Q: What does PBE give for NbP (I4₁md, no. 109)?
A: The atomic volume is 16.1 Å³ per atom.

Q: What does PET-OMat-S (machine-learned potential) give for rock-salt LaSb (Fm3̄m, no. 225)?
A: The atomic volume is 35.1 Å³ per atom.
Experiment gives LaSb (Fm-3m) a volume of 34.35 Å³/atom (diffraction).

Q: What does MACE-MPA-0 (machine-learned potential) give for Cd3SeTe2 (Cm) (+0.5% uniaxial strain along [001])?
A: The atomic volume is 34.5 Å³ per atom.

Q: What does GFN1-xTB (tight binding) give for InGaN2 (Ima2)?
A: The atomic volume is 14.9 Å³ per atom.

Q: What does WC give for AuCu3-type YTl3 (Pm-3m)?
A: The atomic volume is 25.5 Å³ per atom.
Experiment gives it a volume of 25.71 Å³/atom (diffraction).

Q: What does PW91 give for LaH₂F (P6/mmm, no. 191) (uniaxial [112̄0] strain of -2%)?
A: The atomic volume is 17.4 Å³ per atom.

Q: What does PET-OMat-S (machine-learned potential) give for NbTi3Ge4 (Pmmm)?
A: The atomic volume is 16.4 Å³ per atom.

Q: What does PBE give for TiSiC₂ (P3m1, no. 156) (uniaxial [0001] strain of -3%)?
A: The atomic volume is 11.6 Å³ per atom.

Q: What does PBE give for Ga₂AlN₃ (Cm, no. 8)?
A: The atomic volume is 11.4 Å³ per atom.

Task: estimate the PBE+D3(BJ) result for MgGeN₂ (P3m1, no. 156) ((0001) biaxial strain, ε = +2%).
Answer: atomic volume 12.6 Å³ per atom

Task: estimate the PBE+D3(BJ) result for Hf₄Se₅Te₃ (Cm, no. 8) (ordering with Cm symmetry, 33% of pairs unlike).
Answer: atomic volume 25.9 Å³ per atom

Task: estimate the LDA result for SnMo₃S₈ (Imm2, no. 44).
Answer: atomic volume 18.1 Å³ per atom

Task: estimate the PBEsol result for 2H-ZnS.
Answer: atomic volume 19.2 Å³ per atom
When ZnS (P63mc) is measured, the volume is 19.81 Å³/atom (diffraction).

Task: estimate the rigid-ion Morse (force field) result for orthorhombic BaTiO₃ ((001) biaxial strain, ε = -2.4%) (remark: doubtful).
Answer: atomic volume 12.4 Å³ per atom
Experimentally, unstrained BaTiO3 (Amm2) has a volume of 12.87 Å³/atom (diffraction).

Q: What does PBE+D3(BJ) give for WVS4 (P-6m2) (+0.5% uniaxial strain along [1-100])?
A: The atomic volume is 17.0 Å³ per atom.

Q: What does PBE give for SnWO₅ (Pmn2₁, no. 31) (uniaxial [100] strain of +1.5%)?
A: The atomic volume is 14.6 Å³ per atom.

Q: What does PBE give for Na₅NiSO₂ (P4/mmm, no. 123)?
A: The atomic volume is 19.1 Å³ per atom.
Experiment gives it a volume of 18.99 Å³/atom (diffraction).

Task: estimate the PBEsol result for AgI (Fm3̄m, no. 225) ((001) biaxial strain, ε = -0.8%).
Answer: atomic volume 26.6 Å³ per atom
In the lab, unstrained AgI (P6mm) shows a volume of 34.45 Å³/atom (diffraction).

Task: estimate the Vashishta (force field) result for wurtzite InP (P6₃mc, no. 186).
Answer: atomic volume 25.8 Å³ per atom
When InP (F-43m) is measured, the volume is 25.41 Å³/atom (diffraction).

Task: estimate the PET-MAD-S 1.6 (machine-learned potential) result for Mg₅ZnO₆ (C2/m, no. 12).
Answer: atomic volume 9.3 Å³ per atom

Task: estimate the PBE result for HgPtF₆ (R3̄m, no. 166).
Answer: atomic volume 17.8 Å³ per atom

Q: What does LDA give for WO₂Br (P4/mmm, no. 123)?
A: The atomic volume is 18.2 Å³ per atom.

Task: estimate the PET-OMat-S (machine-learned potential) result for LiPdGa₂ (Fm3̄m, no. 225) (at a pressure of 5 GPa).
Answer: atomic volume 14.0 Å³ per atom
In experiments on LiPdGa2 (Fm-3m) at ambient pressure, the volume is 13.87 Å³/atom (diffraction).

Q: What does PET-OMAD-S+D3(BJ) (machine-learned potential) give for Pb₂ZrTiO₆ (P4mm, no. 99) (uniaxial [100] strain of -0.75%)?
A: The atomic volume is 13.0 Å³ per atom.

Q: What does GFN1-xTB (tight binding) give for GeSi₃ (R3m, no. 160) ((0001) biaxial strain, ε = +3%)?
A: The atomic volume is 23.5 Å³ per atom.

Q: What does LDA give for BiIn₃SeTe₅ (Cm, no. 8)?
A: The atomic volume is 29.3 Å³ per atom.

Task: estimate the PBE result for TiRuSi₂ (Pmn2₁, no. 31).
Answer: atomic volume 14.1 Å³ per atom

Q: What does PBEsol give for FeCo₂Pd₄ (R3̄m, no. 166)?
A: The atomic volume is 13.2 Å³ per atom.

Task: estimate the PBEsol result for CdZn9 (Amm2) (at 7.5 GPa).
Answer: atomic volume 13.6 Å³ per atom

Task: estimate the MACE-MPA-0 (machine-learned potential) result for Hf6ZrTaN8 (Fmm2) (+3% biaxial strain in the (100) plane).
Answer: atomic volume 12.0 Å³ per atom

Q: What does rigid-ion Morse (force field) give for MgZnO2 (Ima2)?
A: The atomic volume is 11.9 Å³ per atom.

Q: What does PET-OMat-S (machine-learned potential) give for TiOF (R-3m) (+1% biaxial strain in the (0001) plane)?
A: The atomic volume is 10.5 Å³ per atom.